DFT results

| compound | symmetry | system | functional | remark | result | experiment |
|---|---|---|---|---|---|---|
| IrSn | Pm-3m | - | r2SCAN | - | enthalpy of formation 0.13 eV atom⁻¹ | - |
| Pd2Ni2Fe7Mn3 | P4mm, tetragonal | - | r2SCAN | doubtful: it includes the strain energy of another functional's geometry | enthalpy of formation 0.14 eV atom⁻¹ | - |
| TlAt | Fm-3m, cubic | - | LDA | - | mh* (harmonic average over directions) 0.331 m0; shear modulus (VRH average) 8.70 GPa; Hill Young's modulus EH 23.04 GPa; C11 57.59 GPa; C12 3.88 GPa | - |
| C30H12O4 | P-1, triclinic | 4 GPa | r2SCAN+rVV10 | - | mh* (harmonic average over directions) 1.134 m0 | - |
| rock-salt GaTe | Fm-3m | +1.5% uniaxial strain along [001] | rSCAN | - | atomic volume 25.2 Å³/atom | unstrained GaTe (C2/m): volume = 29.94 Å³/atom (diffraction) |
| Sn2NiU | P4/nmm, tetragonal | - | r2SCAN+SOC | not the ground state | net magnetization 0.57 μB per atom | - |
| Pt3Zn3Rh2 | C222, orthorhombic | - | r2SCAN+SOC | - | near-Fermi-level density of states (DOS, window half-width ≈ 0.2 eV) 0.731 states/eV per atom | - |
| TmLiS2 | R-3m, rhombohedral | - | LDA+U | doubtful: the run may have ended in a false, metastable or unconverged electronic or spin state | net magnetization 0.45 μB per atom | - |